DFT results

Calculations on the (10-14) surface of RbRhS2 [R-3m] with r²SCAN+rVV10 yield an ionization energy of 3.68 eV. With DFT (r2SCAN), we obtain for the (10-10) LiCuAl surface [No. 164] a work function of 3.18 eV. With r²SCAN+rVV10, we obtain for TlLaMgTeO6 [No. 129] a density of 7.72 g/cm³, an energy above competing phases of -3 meV/atom and a cohesive energy of 5.06 eV/atom. Calculations on Ag3PO4 [No. 218] with DFT (r2SCAN) yield a formation energy of -1.19 eV per atom. In the lab, it shows a formation enthalpy of -1005 kJ/mol (298 K). With hybrid DFT (HSE06), we obtain for LiGaZrSn2Ta2O13 [No. 20] a formation energy of -2.46 eV per atom. With DFT (r2SCAN), we obtain for Zr [I4/mcm] a volume of 24.1 Å³ per atom. In the lab, Zr (Im-3m) shows a volume of 23.72 Å³/atom (diffraction). Calculations on MgCoN [No. 131] with DFT (r2SCAN) yield a largest atomic moment of 1.37 μB, a magnetisation of 0.00 T, a size of the spin polarisation at Fermi level of 0.00 % and a lead of parallel spins over the best other order of -78 meV per magnetic atom. With hybrid DFT (HSE06), we obtain for LiYMgN2 [No. 156] a theoretical band gap of 3.21 eV. Calculations on RbLuO2 [R-3m] with DFT (r2SCAN) yield a theoretical band gap of 3.80 eV. Calculations on TiTa2Sn [No. 129] with DFT (r2SCAN) yield a magnetic moment of 0.00 μB per atom. Calculations on NdZnAsO [No. 166] with the study of doping limits (r²SCAN, against HSE06's band edges) yield a p-type doping limit above the valence-band top of -0.97 eV and a n-type doping limit below the conduction-band bottom of 0.59 eV. Calculations on Sc2TeSe2 [No. 71] with r²SCANh yield a theoretical least direct gap of 2.11 eV, a density of 4.61 g/cm³ and an energy above competing phases of 30 meV/atom.